{"formula": "FeVO4", "sg": "Pnc2", "xc": "hybrid DFT (HSE06)", "theoretical lowest direct bandgap [eV]": 3.02, "expt.": "FeVO4 (phase I, P-1): band gap = 2.1 eV"}
{"formula": "Tl2CoPdF6", "sg": "#123", "xc": "r²SCANh", "theoretical lowest direct bandgap [eV]": 2.62, "D_calc [g cm⁻³]": 7.62}
{"formula": "Na3MnCrS5", "sg": "#12", "xc": "DFT (PBE)", "theoretical lowest direct bandgap [eV]": 0.57}
{"formula": "BaCuScTe3", "sg": "#63", "xc": "HSEsol", "theoretical lowest direct bandgap [eV]": 1.17, "bandgap calculated with spin–orbit coupling (SOC) [eV]": 0.49, "D_calc [g cm⁻³]": 6.13, "energy above the convex hull of competing phases [meV/atom]": -29}
{"formula": "NaSr2NI2", "sg": "#164", "xc": "hybrid DFT (HSE06)", "theoretical lowest direct bandgap [eV]": 2.99}
{"formula": "NaCuS", "sg": "#67", "xc": "hybrid DFT (HSE06)", "theoretical lowest direct bandgap [eV]": 2.64, "D_calc [g cm⁻³]": 3.46, "energy above the convex hull of competing phases [meV/atom]": 81}
{"formula": "Cs2Zn3Se4", "sg": "#72", "xc": "hybrid DFT (HSE06)", "theoretical lowest direct bandgap [eV]": 3.29}
{"formula": "PbSb2O6-type SrSb2O6", "xc": "r²SCAN+U", "theoretical lowest direct bandgap [eV]": 4.02}
{"formula": "Cs2KAg2Cl5", "sg": "#71", "xc": "r²SCAN+rVV10", "theoretical lowest direct bandgap [eV]": 3.47}
{"formula": "La2CrO6", "sg": "Ccce", "xc": "hybrid DFT (HSE06)", "theoretical lowest direct bandgap [eV]": 3.13, "expt.": "La2CrO6 (C2/c): band gap = 2.39 eV (powder, diffuse reflectance absorption edge)"}
{"formula": "LuBiO3", "sg": "#148", "xc": "r²SCANh", "theoretical lowest direct bandgap [eV]": 4.35, "D_calc [g cm⁻³]": 8.31}
{"formula": "wurtzite-derived Mg2SbN3", "xc": "hybrid DFT (HSE06)", "theoretical lowest direct bandgap [eV]": 2.73}
{"formula": "AlSbTe", "sg": "#6", "xc": "r²SCANh", "theoretical lowest direct bandgap [eV]": 1.87, "D_calc [g cm⁻³]": 4.25}
{"formula": "Na4Ni2Mn3O10", "sg": "#5", "xc": "DFT (PBE)", "theoretical lowest direct bandgap [eV]": 0.75}
{"formula": "Cs2SnBi2", "sg": "#72", "xc": "hybrid DFT (HSE06)", "theoretical lowest direct bandgap [eV]": 1.05, "D_calc [g cm⁻³]": 5.26, "energy above the convex hull of competing phases [meV/atom]": -22}
{"formula": "Th2TaVN6", "sg": "#14", "xc": "hybrid DFT (HSE06)", "theoretical lowest direct bandgap [eV]": 0.51}
{"formula": "NeSi3O6", "sg": "R-3m", "xc": "DFT (r2SCAN)", "theoretical lowest direct bandgap [eV]": 6.25}
{"formula": "CsCdAuO2", "sg": "#67", "xc": "hybrid DFT (HSE06)", "theoretical lowest direct bandgap [eV]": 2.57}
{"formula": "RbSc2F7", "sg": "#123", "xc": "DFT (r2SCAN)", "theoretical lowest direct bandgap [eV]": 6.86}
{"formula": "Ba2SnTe4", "sg": "#121", "xc": "DFT (r2SCAN)", "theoretical lowest direct bandgap [eV]": 1.11}
{"formula": "LuAsOBr", "sg": "#164", "xc": "hybrid DFT (HSE06)", "theoretical lowest direct bandgap [eV]": 2.14}
{"formula": "CaCO3", "sg": "#14", "xc": "DFT (r2SCAN)", "theoretical lowest direct bandgap [eV]": 5.74}
{"formula": "Fr2Ac3SbPo4", "sg": "#166", "xc": "r²SCAN+rVV10", "theoretical lowest direct bandgap [eV]": 1.23}
{"formula": "CsBeF3", "sg": "#62", "xc": "hybrid DFT (HSE06)", "theoretical lowest direct bandgap [eV]": 8.73, "D_calc [g cm⁻³]": 3.45, "energy above the convex hull of competing phases [meV/atom]": -11}
{"formula": "Na2Ga2O(BO3)2", "sg": "#40", "xc": "hybrid DFT (HSE06)", "theoretical lowest direct bandgap [eV]": 5.82, "D_calc [g cm⁻³]": 3.36, "energy above the convex hull of competing phases [meV/atom]": 14}
{"formula": "MnCr2O4", "sg": "#227", "xc": "DFT (r2SCAN)", "theoretical lowest direct bandgap [eV]": 2.42, "expt.": "band gap = 2.5 eV (single crystal, 10 K, optical conductivity onset from reflectivity)"}
{"formula": "BiMgO2Br", "sg": "P21/m", "xc": "hybrid DFT (HSE06)", "theoretical lowest direct bandgap [eV]": 4.68}
{"formula": "KPbNbTcO6", "sg": "#129", "xc": "r²SCAN+rVV10", "theoretical lowest direct bandgap [eV]": 0.39}
{"formula": "TlHgOF", "sg": "#11", "xc": "hybrid DFT (HSE06)", "theoretical lowest direct bandgap [eV]": 1.60}
{"formula": "MgZnO2", "sg": "R-3m", "xc": "hybrid DFT (HSE06)", "theoretical lowest direct bandgap [eV]": 4.83, "D_calc [g cm⁻³]": 5.31, "energy above the convex hull of competing phases [meV/atom]": 64, "expt.": "MgZnO2 (alloy, P63mc): band gap = 4.5 eV (film)"}
{"formula": "perovskite RbCuF3", "sg": "#140", "xc": "hybrid DFT (HSE06)", "theoretical lowest direct bandgap [eV]": 4.66}
{"formula": "RbCdBr3", "sg": "#140", "xc": "hybrid DFT (HSE06)", "theoretical lowest direct bandgap [eV]": 2.51}